Simulation summary

crystal, space group, system, method, remark, result, experiment
Pt5Pd3, "R-3m, rhombohedral", -, MS0, -, V/N 14.6 Å^3/atom, -
MoRh2Zn, "Pmmm, orthorhombic", -, PBEsol, -, V/N 13.8 Å^3/atom, -
rock-salt CdO, -, -1.6% biaxial strain in the (001) plane, HISS, -, V/N 12.6 Å^3/atom, unstrained CdO (Fm-3m): volume 12.95 Å³/atom (diffraction)
SrPbCl4, "P4/mmm, tetragonal", -, r2SCAN, without LO-TO splitting, top zone-centre optical mode 210 1/cm, -
In3Ga2AlP2As4, "P1, triclinic", -, PBEsol, -, CBM effective mass 0.05 m_e, -
Nb4CN3, P-3m1, -, PBEsol, without LO-TO splitting, top zone-centre optical mode 724 1/cm, -
Ca2Mg3Zn, "R-3m, rhombohedral", -, PET-OMAD-S (machine-learned potential), -, incompressibility 31 GPa, -
IrPdGeSi, "Pmn21, orthorhombic", -, r2SCAN+rVV10, -, D(E) averaged from about 0.2 eV below to about 0.2 eV above EF 0.177 states/eV per atom, -